First-principles data

1. In3AlGa2P6 (#157), (0001) biaxial strain, ε∥ = +2%, ε⊥ = 0: PBE+D4 theoretical band gap 0.8 eV
2. Tl2TeCl6 (Fm-3m), -0.75% biaxial strain in the (001) plane: LDA E_strain 0.564 meV/atom, average in-plane stress (σxx + σyy)/2 (tensile > 0) -0.311 GPa
3. NiCu3 (R-3m), +0.5% biaxial strain in the (0001) plane: LDA cell volume per atom 11 Å³ per atom
4. Tl2Cu2SnS4 (#72): GGA-PBEsol a-axis lattice constant 5.212 angstrom, lattice parameter b 11.31 angstrom, length of lattice vector c 13.36 angstrom, theoretical density 6.599 g/cm³, mean NN distance 2.499 angstrom, shortest S nearest-neighbour distance 2.274 angstrom; vs lab value: a = 5.379, b = 11.268, c = 13.413 Å (175 K, diffraction, on the paper's own axes)